DFT results

Compound  Space group  Case  Functional  Remark  Result  experimental value
Nb6OsAl  Pm-3  (111) surface  DFT-r2SCAN  -  work function 3.76 eV  -
MnGa2Se4  I-4  (100) surface  DFT-r2SCAN  -  surface energy 0.54 J/m2  -
Li2HfO3  C2/m  -  DFT-HSE06  -  calculated least direct gap 6.28 eV  -
cubic CdMg3  Pm-3m, no. 221  -  r2SCAN+rVV10  -  volume 21.4 Å³/atom  -
orthorhombic BaO3Zn2  Immm, no. 71  -  a hybrid's calculation of manganese's light (HSE06 ΔSCF on r2SCAN+U's structure, scaled to measurement)  -  energy of Mn²⁺'s emission 1.637 eV  -
PtS  P42/mmc  (112) surface  DFT-r2SCAN  -  surface energy 1.13 J/m2  -
zircon-type YAsO4  I41/amd  -  DFT-r2SCAN  without LO-TO splitting  highest zone-center phonon frequency 887 cm-1  highest zone-centre phonon 888 cm⁻¹ (powder, Raman)
ZnWO4  P2/c  -  r2SCAN+rVV10  -  formation energy -2.19 eV/atom  formation enthalpy -1235 kJ/mol, or -2.134 eV/atom (298 K)